{"compound": "Ti5Pb5O14", "space_group": "P1", "method": "r2SCAN+U+rVV10", "modulus of elasticity in shear [GPa]": 52, "Young's modulus E [GPa]": 131}
{"compound": "Nb2ZrC", "space_group": "Cmmm", "system": "(041) facet", "method": "r2SCAN+rVV10", "surface energy σ [J m⁻²]": 2.67}
{"compound": "MnTiB3", "space_group": "Cmcm", "method": "r²SCAN", "mass per unit volume [g/cm3]": 5.28, "energy above the convex hull of competing phases [meV per atom]": 26, "atomization energy per atom [eV/atom]": 6.13, "total DOS at the Fermi energy [per eV per atom]": 0.22}
{"compound": "Co2MnSn", "space_group": "Fm-3m", "system": "(331) surface", "method": "r²SCAN", "WF [eV]": 4.28}
{"compound": "Sr3Zr2O7", "space_group": "Ccce", "method": "r2SCAN+rVV10", "net magnetic moment μ [μB/atom]": 0.00}
{"compound": "Ni4EuAs2", "space_group": "P42/mnm", "method": "r2SCAN+rVV10", "ΔE_f [eV/atom]": -0.56}
{"compound": "Sn2Ta", "space_group": "Fddd", "method": "PBEsol", "ΔE_f [eV/atom]": -0.08}
{"compound": "Al4Ti2C5", "space_group": "R-3m", "system": "neutral C vacancy", "method": "r²SCAN", "total magnetic moment change ΔM upon vacancy formation [μB]": 0.00}
{"compound": "Al2Cr3C", "space_group": "P4132", "system": "(110) facet, spin-restricted", "method": "r²SCAN", "surface energy σ [J m⁻²]": 2.02}
{"compound": "NbTiCrO6", "space_group": "P42nm", "method": "r2SCAN+U", "ΔE_f [eV/atom]": -2.93}
{"compound": "CsAs3O8", "space_group": "C2/c", "method": "HSE06", "energy cost of the most favourable interchange of two atoms of different species [eV]": 9.90}
{"compound": "Si2BAs", "space_group": "I-42d", "system": "As self-interstitial", "method": "the study of a defect (r2SCAN, against HSE06's band edges)", "energy of formation of the defect with the Fermi energy at the gap centre, in the growth limit that favours it [eV]": 5.21, "midgap interstitial formation energy E_form relative to the elemental phase [eV]": 4.96}
{"compound": "GaMgAgTe3", "space_group": "C222", "method": "r2SCAN+rVV10", "net magnetic moment μ [μB/atom]": 0.00}
{"compound": "Be2PN3", "space_group": "Cmc21", "method": "derived from HSE06, and from the study of self-trapping (r2SCAN, with the carrier's self-interaction removed), with any spin-orbit correction", "calculated band gap (including any spin-orbit correction) minus the self-trapped hole level depth [eV]": 4.97}
{"compound": "TaFeAs", "space_group": "Pnma", "system": "(111) surface", "method": "r²SCAN", "WF [eV]": 4.31}
{"compound": "hexagonal Li2O2", "space_group": "P63/mmc", "method": "HSE06", "atomic volume [Å^3/atom]": 8.0, "experiment": "volume = 8.47 Å³/atom (diffraction)"}
{"compound": "V3AsN", "space_group": "Cmcm", "method": "PBEsol", "ΔE_f [eV/atom]": -0.88}
{"compound": "hexagonal InFeO3", "method": "r2SCAN+rVV10", "modulus of elasticity in shear [GPa]": 74, "Young's modulus E [GPa]": 196}
{"compound": "Ta4C3", "space_group": "R3m", "method": "r²SCAN", "remark": "−1.93 eV on another face", "E_ad of F using r²SCAN [eV]": -2.366}
{"compound": "Hg2SiS4", "space_group": "I-4", "system": "(105) surface", "method": "r2SCAN+rVV10", "surface energy σ [J m⁻²]": 0.50}
{"compound": "MgTa2O6", "space_group": "P42/mnm", "method": "HSE06", "net magnetic moment μ [μB/atom]": 0.00}
{"compound": "Sr15Ge17O48", "space_group": "I4mm", "system": "spin-restricted", "method": "r2SCANh", "ΔE_f [eV/atom]": -2.37}
{"compound": "AlAg2BSe4", "space_group": "I-4", "method": "DD-r2SCANH with spin-orbit coupling", "calculated band-gap energy [eV]": 2.66}
{"compound": "AgCu15Zn8Si8S32", "space_group": "P1", "method": "r2SCANh", "net magnetic moment μ [μB/atom]": 0.00}